DFT results

quartz-type AlAsO4, same cell size and shape as AlPO4 | rSCAN (remark: doubtful) | reciprocal of the direction-averaged inverse hole effective mass 4.212 mₑ
Al2Ti [Cmmm], uniaxial [010] strain of +1% | PET-OMAD-S (machine-learned potential) (remark: without LO-TO splitting) | highest optical phonon frequency at Γ 344 cm-1
cuprite Cu2O, under biaxial strain of +1.5% in the (001) plane | PBE (remark: doubtful) | mean in-plane stress σ∥ (positive = tensile) 0.715 GPa
Nb2O5 [Pbam] | PBE | average volume per atom 18 Å3/atom [experiment: Nb2O5 (C2/c): volume 11.91 Å³/atom (diffraction)]